DFT results

crystal & case & functional & calculated smallest direct gap [eV] & measured \\
\hline
monoclinic HfO$_2$ & ε$_{biax}$ = +3% in the (001) plane, all other strains zero & DFT (PBEsol) & 4.061 & unstrained HfO2 (monoclinic, P21/c): smallest direct gap = 5.61 eV (powder, 300 K, diffuse reflectance) \\